EAM (force field) run on FePtPd2 [#225], at 4 GPa finished: volume = 13.4 Å³ per atom
LDA run on TiMnGa2 [#65], +2.25% biaxial strain in the (001) plane finished: near-Fermi-level density of states (DOS, window half-width ≈ 0.2 eV) = 0.732 states/eV per atom, spin polarisation near the Fermi level = 8.82 %, max. atomic spin moment m_s = 2.354 μB
PBEsol run on AuCuIn2O4 [C2/m], -0.8% uniaxial strain along [100] (remark: doubtful: the gap is so narrow that the bands may be inverted) finished: conduction-band effective mass = 0.61 m₀
SevenNet-0 (machine-learned potential) run on HfTiN2 [#8] finished: volume = 10.7 Å³ per atom
PBE+U run on Ca2V2CrO8 [#12] finished: magnetization M = 0.31 μB/atom
vdW-DF-C09 run on TaNb2PO10 [#6] finished: calculated band-gap energy = 1.19 eV
PBE run on zinc-blende BP [F-43m] finished: bulk elastic modulus = 162 GPa; vs lab value: bulk modulus 173 GPa
PET-OMat-S (machine-learned potential) run on CoPdSi2 [#4], -0.8% biaxial strain in the (001) plane finished: strain energy E_s = 0.930 meV atom⁻¹, average in-plane stress (tensile positive) = -1.433 GPa
LDA run on Hg3AsSe4I, sheet (remark: doubtful) finished: E_vac − E_CBM = 3.61 eV
PBE run on GaYN2 [#26] finished: ρ = 5.258 g/cc, average nearest-neighbor distance = 2.044 Å, unit cell dimension a = 3.541 Å, unit-cell parameter b = 6.295 Å, lattice parameter c = 5.288 Å, mean distance between the yttrium site and the 4 closest atoms = 2.267 Å
LDA run on Cd4ZnO5 [#166] (remark: doubtful) finished: near-Fermi-level density of states (DOS, window half-width ≈ 0.2 eV) = 0.033 states/eV per atom
CHGNet 0.3.0 (machine-learned potential) run on LaNbO4 [#115] finished: volume = 12.8 Å³ per atom; vs lab value: LaNbO4 (C2/c): volume 13.95 Å³/atom (diffraction)
SevenNet-0+D3(BJ) (machine-learned potential) run on Ba2ZrTiO6 [#123], -1.6% biaxial strain in the (110) plane finished: volume = 13.7 Å³ per atom
MACE-MPA-0+D3(BJ) (machine-learned potential) run on LuInSi2O7 [C2] finished: Voigt–Reuss–Hill shear modulus = 65.70 GPa, VRH-averaged elastic modulus E = 172.0 GPa, ν (Hill average) = 0.309, aggregate compressional wave velocity V_P = 6.522 km s⁻¹, S-wave velocity of the polycrystalline material = 3.428 km s⁻¹, Debye temperature derived from elastic moduli = 493.6 K
MACE-MPA-0 (machine-learned potential) run on L10 AuAg, -3% uniaxial strain along [100] finished: lowest zone-center optical phonon frequency (negative if imaginary) = 81.30 cm⁻¹
MACE-MPA-0+D3(BJ) (machine-learned potential) run on Cu2InGaO4 [#164], +0.5% uniaxial strain along [0001] finished: lowest zone-center optical phonon frequency (negative if imaginary) = 43.14 cm⁻¹
SevenNet-l3i5 (machine-learned potential) run on LiAlO2 [#65] finished: volume = 10.8 Å³ per atom; vs lab value: LiAlO2 (P41212): volume 10.52 Å³/atom (diffraction)
PBE+D3(BJ) run on orthorhombic SiS2 finished: m_h* (harmonic average over directions) = 1.530 m₀
LDA run on SnGe3 [#156] finished: volume = 24.9 Å³ per atom
revPBE run on AgAu3O2 [R-3m], -0.75% biaxial strain in the (0001) plane finished: volume = 18.8 Å³ per atom
GW (G0W0@PBEsol) run on Mg2HfGeO6 [#146] finished: calculated band-gap energy = 5.74 eV
PBEsol run on Mg2ZnO3 [#164], +2% biaxial strain in the (0001) plane finished: lowest zone-center optical phonon frequency (negative if imaginary) = 109.7 cm⁻¹, orientationally averaged electronic relative permittivity ε_r,∞ = 3.523, n_avg (long-wavelength limit, mean over directions) = 1.877, optical anisotropy Δn (n_e − n_o) = -0.011
PBEsol run on NiPt [P-6m2], +3.6% uniaxial strain along [0001] finished: magnetization M = 0.54 μB/atom; vs lab value: unstrained Ni0.5Pt0.5 (alloy, Fm-3m): saturation moment per atom 0.22 μB (average moment per atom)
MACE-MPA-0+D3(BJ) (machine-learned potential) run on CdHgBe3Se5 [#44], -2.4% uniaxial strain along [100] finished: strain energy E_s = 3.238 meV atom⁻¹, uniaxial stress (tension positive) = -2.119 GPa